Simulation summary

Q: What does DFT-PBEsol give for LiI [P63mc] (remark: without LO-TO splitting)?
A: The highest phonon wavenumber at q = 0 (without LO–TO splitting) is 304 cm-1.
Measurements on LiI (Fm-3m) find a highest zone-centre phonon of 144 cm⁻¹ (film, far-infrared transmission).

Q: What does PBE+D3(BJ) give for AlB3N4 [Pmm2] (at 3 GPa)?
A: The electron band mass is 0.69 m0.

Task: estimate the DFT-PBE result for Dy8MnAl3 [P63mc, #186].
Answer: lattice constant a 10.31 Å and lattice parameter c 6.737 Å

Task: estimate the DFT (LDA) result for Cs2PbSnI6 [Pmc21] (+0.75% biaxial strain in the (001) plane) (remark: doubtful: the k-points may have missed a band edge, or a crossing of bands).
Answer: calculated energy gap 1.98 eV
In experiments on Cs2PbSnI6 (alloy, Pnma), the band gap is 1.35 eV (film, optical absorption onset).

Q: What does WC give for Bi2TiFeO6 [Amm2]?
A: The net magnetization is 0.40 μB/atom.

Task: estimate the SCAN result for Ni2AsCl [P4mm, #99].
Answer: electronic density of states near the Fermi level (within about 0.2 eV) 0.704 states/eV per atom and average electron speed at the Fermi level 2.589 10⁵ m/s

Q: What does GW (G0W0 from PBE) give for cubic WO3 ((001) in-plane biaxial strain of +1%)?
A: The calculated energy gap is 0.98 eV.
Measurements on unstrained WO3 (P21/c) find a band gap of 2.75 eV.

Q: What does SevenNet-0 (machine-learned potential) give for SnSb7 [R3m, #160] (under uniaxial strain of +1% in the [11-20] direction)?
A: The atomic volume is 32.2 Å³/atom.

Task: estimate the DFT-PBE result for a sheet of GeSb2Te4 (in-plane strain: +1.5%, biaxial) (remark: doubtful).
Answer: electron affinity 4.48 eV

Task: estimate the DFT-PBEsol result for SrAl2SnO6 [P4/mmm, #123] (at p = 8 GPa).
Answer: atomic volume 9.9 Å³/atom

Q: What does PET-OMAD-S (machine-learned potential) give for KAg2SbS4 [I-42m, #121] (remark: without LO-TO splitting)?
A: The highest phonon wavenumber at q = 0 (without LO–TO splitting) is 358 cm-1.

Task: estimate the DFT-PBE result for LiCdSn [P63/mmc].
Answer: ρ_calc 5.713 g/cm3, ⟨d_NN⟩ 2.983 Å, lattice constant a 4.906 Å, lattice parameter c 6.639 Å and average distance from the Cd site to its 11 nearest neighbors 3.167 Å